Simulation summary

Crystal & Space group & System & Functional & Remark & Highest-frequency Γ mode without LO–TO splitting [cm-1] & expt. \\
\hline
Ga1 Ge1 Ni2 Sr2 & P4mm & - & DFT-PBEsol & without LO-TO splitting & 232 & - \\
6H-SiC & P6_3mc & biaxial ε_∥ = +3%, (11-20) plane & DFT-PBEsol & without LO-TO splitting & 870 & unstrained SiC (3-layer polytype, F-43m): highest zone-centre phonon = 795 cm⁻¹ (Raman) \\